delafossite CuGaO2 (R-3m) by HSE06 => volume 11.0 Å³ per atom [experiment: volume = 11.32 Å³/atom (diffraction)]
Ra2ZnF6 (radium zinc fluoride) (Fm-3m) by r²SCAN => net magnetic moment 0.00 μB per atom
Y2TeO6 (P321) by HSE06 => calculated band gap 5.30 eV
TcRh2 intermetallic (P63/mmc) by r²SCAN => resistivity at 300 K 11.6 μΩ cm
phenakite-type Be2GeO4 by r²SCAN (remark: without LO-TO splitting) => highest zone-center phonon frequency 954 cm⁻¹
CuZnAl intermetallic (P-3m1) by r²SCAN => width of the hyperbolic range of photon energy 0.00 eV, chroma C* 0.00, lightness L* 92, redness a* 0.00, yellowness b* 0.00, least plasma energy over polarisations 6.83 eV
Rb2LiIrH6 (rubidium lithium iridium hydride) (Fm-3m) by r²SCAN+rVV10 => formation energy -0.40 eV per atom
Lu5YCu4 (P4/mmm), pair: Lu Y by PET-OMATPES, in a cluster expansion on structures that the potential relaxed and DFT didn't => disordering temperature by a learned potential's cluster expansion 400 K, temperature of full disorder by a learned potential's cluster expansion 2160 K, share of antisites at 1000 K by a learned potential's cluster expansion 63.8 %, ordering energy by a learned potential's cluster expansion 10 meV per atom
BaO (barium oxide) (P4/nmm) by HSE06 => calculated band gap 4.82 eV [experiment: BaO (Fm-3m): band gap = 4.2 eV (single crystal)]
RbNa2HF2 (I-4m2) by r²SCAN => density 2.76 g/cm³, energy above competing phases 69 meV/atom, cohesive energy 3.15 eV/atom
Tl2SeO3 (P-3) by r²SCAN+rVV10 => formation energy -0.90 eV per atom
PbCl2 (P-3m1) by r²SCAN+rVV10 => density 5.01 g/cm³, energy above competing phases 98 meV/atom, cohesive energy 3.27 eV/atom [experiment: PbCl2 (Pnma): density = 5.85 g/cm³ (293 K), cohesive energy = 2.74 eV per atom (heats of formation)]
K2NiF4-type Cs2CdCl4 (I4/mmm) by r²SCAN+rVV10 => highest vibration at Γ, without the longitudinal shift 249 cm⁻¹, strongest Raman line between 120 and 400 cm⁻¹ 201 cm⁻¹, scattering efficiency of the strongest Raman line between 120 and 400 cm⁻¹ 81.4 10⁻⁹ per cm and steradian, scattering efficiency of all the Raman lines between 120 and 400 cm⁻¹, longitudinal ones aside 81.4 10⁻⁹ per cm and steradian, share of the strongest Raman line between 120 and 400 cm⁻¹ in the spectrum's area 79 %
Li2WO4-IV (C2/c) by r²SCAN => volume 10.0 Å³ per atom [experiment: volume = 10.36 Å³/atom (diffraction)]
SrPt3Sb (strontium platinum antimonide) (P4mm) by r²SCAN => density 12.39 g/cm³, energy above competing phases 41 meV/atom, states at Fermi level 0.63 per eV per atom
NaI (sodium iodide) (R-3m) by r²SCAN+rVV10 => net magnetic moment 0.00 μB per atom
KNaSn2Br6 (potassium sodium tin bromide) (R3) by r²SCAN => formation energy -1.24 eV per atom
SmCo2O2 (samarium cobalt oxide) (C2/m) by r²SCAN => volume 12.3 Å³ per atom
Li4TiS3Br2 (Imm2) by r²SCAN => formation energy -1.59 eV per atom
AlWO4 (C2/m) by r²SCAN => electronic permittivity by r2SCAN 5.28
TlPbO3 (thallium lead oxide) (R3c) by r²SCAN => volume 15.2 Å³ per atom
RbHTeO3 (P-1) by r²SCAN => density 4.23 g/cm³, energy above competing phases 4 meV/atom, cohesive energy 3.67 eV/atom
Li2IrN (P4/mmm) by r²SCAN => net magnetic moment 0.00 μB per atom
CaZn2Si2 (calcium zinc silicide) (I4/mmm) by r²SCAN => density 4.22 g/cm³, energy above competing phases 10 meV/atom, cohesive energy 3.21 eV/atom, states at Fermi level 0.15 per eV per atom